Calculated properties

Bi5 Sb1 Te9 (Cm, No. 8), isolated sheet, 1 ML
functional: LDA
CBM depth below vacuum: 4.68 eV

rocksalt rubidium bromide(110) (Fm-3m, No. 225), d_slab = 4.8 Å
functional: PBE+D3
CBM depth below vacuum: 1.62 eV

ScInN2 (I41/amd), (001) surface, 6.8 Å film
functional: LDA
CBM depth below vacuum: 4.14 eV

ferroelectric lithium tantalate(11-20) (R3c, No. 161), d_slab = 5.1 Å
functional: PBE
CBM depth below vacuum: 2.36 eV

Cl2 I1 P3 Zn6, isolated sheet
functional: HSE06@PBE
remark: doubtful
CBM depth below vacuum: 3.11 eV

rocksalt cadmium sulfide(001) (Fm-3m, No. 225), d_slab = 5.4 Å
functional: LAK
CBM depth below vacuum: 4.01 eV
experiment: CdS (P63mc): electron affinity = 4.8 eV (single crystal, photoemission)

C1 In2 Te1(11-20) (R3m, No. 160), d_slab = 8.0 Å
functional: PBEsol
CBM depth below vacuum: 4.30 eV

H2 Mg2 O3 (P-3m1, No. 164), isolated sheet, layer count 3
functional: r2SCAN
CBM depth below vacuum: 0.53 eV

WSSe (R3m), sheet, 2 layers
functional: LDA
remark: doubtful
CBM depth below vacuum: 3.62 eV

Al1 As2 Ga2 Sb1(100) (I-4m2, No. 119), d_slab = 6.3 Å
functional: vdW-DF-cx
CBM depth below vacuum: 4.65 eV

Al1 Ga1 P2(010) (Pmc21, No. 26), d_slab = 20.2 Å
functional: PBE+D3
CBM depth below vacuum: 3.96 eV

Ba2CaMoO6 (Fm-3m), (110) surface, 8.8 Å film
functional: PW91
CBM depth below vacuum: 3.02 eV

aluminum monoselenide (C2/m, No. 12), isolated sheet, 1 ML
functional: HSE06@PBE
CBM depth below vacuum: 3.18 eV

3R-MoSSe (R3m), sheet, 2 layers
functional: r²SCAN+rVV10
remark: doubtful
CBM depth below vacuum: 3.72 eV

Cd1 S2 Zn1(11-20) (P3m1, No. 156), d_slab = 9.8 Å
functional: PBE+D3
CBM depth below vacuum: 4.06 eV

Si2CN4 (Aea2), (100) surface, 5.5 Å film
functional: PBE0@PBE
CBM depth below vacuum: 2.01 eV

Mg2HgZnSe4 (Cm), (010) surface, 10.5 Å film
functional: PBEsol
CBM depth below vacuum: 4.23 eV

indium arsenide, film, in (110) orientation,, ≈11 Å thick, As → Sb substitution at the outermost As sites
functional: HSE06
CBM depth below vacuum: 3.83 eV

chalcopyrite silver aluminum selenide(110), d_slab = 10.7 Å
functional: r2SCAN
CBM depth below vacuum: 3.90 eV

Al1 Ga1 Sb2(11-20) (R3m, No. 160), d_slab = 8.8 Å
functional: LDA
CBM depth below vacuum: 4.25 eV

Ge2CO2 (I-4m2), sheet, 4 layers
functional: HSE06
CBM depth below vacuum: 5.57 eV

Bi3 Sb1 Te6, isolated sheet
functional: PBE
CBM depth below vacuum: 4.34 eV

Mg1 O4 Zn3(11-20) (R3m, No. 160), d_slab = 6.5 Å
functional: PBEsol
CBM depth below vacuum: 4.12 eV

ferroelectric sodium nitrite(110), d_slab = 9.1 Å
functional: revTPSS
CBM depth below vacuum: 2.96 eV